Computed values

[r2SCAN+rVV10] trigonal TlZrTe₂ (P-3m1, no. 164): average volume per atom = 30.3 A^3/atom
[HSE06 hybrid DFT] triclinic Ca₂MoO₅ (P1, no. 1): average volume per atom = 14.4 A^3/atom
[r2SCAN+rVV10] orthorhombic TaPtTe₅ (Cmcm, no. 63): average volume per atom = 28.2 A^3/atom
[r2SCAN meta-GGA] Y4Sb3 (I-43d): average volume per atom = 28.1 A^3/atom; vs observed: volume = 26.47 Å³/atom (diffraction)
[HSE06 hybrid DFT] orthorhombic Bi₂ZrO₅ (Pnma, no. 62): average volume per atom = 13.3 A^3/atom
[r2SCAN+rVV10] triclinic Ag₄Hg₃Sn₂Se₉ (P1, no. 1): average volume per atom = 26.9 A^3/atom
[r2SCAN+rVV10] cubic AgIn₃₁P₃₂ (P-43m, no. 215): average volume per atom = 25.4 A^3/atom
[r2SCAN meta-GGA] monoclinic LiZnBO₃ (Cc, no. 9): average volume per atom = 9.8 A^3/atom
[r2SCAN meta-GGA] HoCuS2 (Pnma): average volume per atom = 20.4 A^3/atom; vs observed: volume = 20.76 Å³/atom (diffraction)
[r2SCAN+rVV10] rhombohedral K₄BaI₆ (R-3c, no. 167): average volume per atom = 44.8 A^3/atom
[r2SCAN meta-GGA] monoclinic Ti₃GeO₈ (P2/m, no. 10): average volume per atom = 10.2 A^3/atom
[HSE06+D3] monoclinic AgCdAlTe₃ (Cc, no. 9): average volume per atom = 30.6 A^3/atom
[r2SCAN meta-GGA] orthorhombic Sc₃Cu₄Ge₄ (Immm, no. 71): average volume per atom = 15.7 A^3/atom
[r2SCAN meta-GGA] monoclinic Gd₂MgPtO₆ (P2₁/c, no. 14): average volume per atom = 11.8 A^3/atom
[DFT (PBEsol)] tetragonal CaFe₂P₂ (I4/mmm, no. 139): average volume per atom = 13.8 A^3/atom; vs observed: volume = 14.84 Å³/atom (diffraction)
[r2SCAN+rVV10] monoclinic SnIrSe (P2₁/c, no. 14): average volume per atom = 20.2 A^3/atom
[r2SCAN+rVV10] FeGe8As7Te20 (Cm): average volume per atom = 27.3 A^3/atom
[r2SCAN meta-GGA] hexagonal CaPd₂Ga (P6₃/mmc, no. 194), non-spin-polarized: average volume per atom = 19.3 A^3/atom
[r2SCAN meta-GGA] trigonal Co₄Al₅Si (P3m1, no. 156): average volume per atom = 13.0 A^3/atom
[r2SCAN meta-GGA] L12 ScPd3 (Pm-3m), no spin: average volume per atom = 15.7 A^3/atom; vs observed: ScPd3 (Pm-3m): volume = 15.50 Å³/atom (diffraction)
[r2SCAN+rVV10] glaserite-type tripotassium sodium diselenate: average volume per atom = 15.3 A^3/atom; vs observed: volume = 16.29 Å³/atom (diffraction)
[r2SCAN+rVV10] cubic Pr₁₂Ni₆Bi (Im-3, no. 204): average volume per atom = 27.2 A^3/atom
[r2SCAN meta-GGA] monoclinic PtZr₃₂Te₃₁ (Cm, no. 8), non-spin-polarized: average volume per atom = 24.6 A^3/atom
[r2SCAN+rVV10] tetragonal ordered Hg₀.₇₅Cd₀.₂₅Te (I-42m, no. 121): average volume per atom = 34.8 A^3/atom
[r2SCAN meta-GGA] monoclinic Ca₂ZnGa₃ (Cm, no. 8): average volume per atom = 20.8 A^3/atom
[HSE06+D3] monoclinic SrGeSe₂ (P2₁/c, no. 14): average volume per atom = 25.9 A^3/atom
[r2SCAN meta-GGA] tetragonal CoNiAl₂ (P4/mmm, no. 123): average volume per atom = 11.6 A^3/atom
[r2SCAN meta-GGA] Zr3ON (C2/m): average volume per atom = 14.5 A^3/atom
[r2SCAN+rVV10] tetragonal Ba₂IrO₄ (I4/mmm, no. 139): average volume per atom = 15.2 A^3/atom
[HSE06 hybrid DFT] trigonal Sr₃Ga₃Ge₂NbO₁₄ (P321, no. 150): average volume per atom = 13.6 A^3/atom
[r2SCAN meta-GGA] rhombohedral Hf₈Ti₂₄N₃₂Se (R3m, no. 160), non-spin-polarized: average volume per atom = 10.3 A^3/atom
[r2SCAN meta-GGA] rhombohedral TaNb₂C₂ (R-3m, no. 166): average volume per atom = 12.9 A^3/atom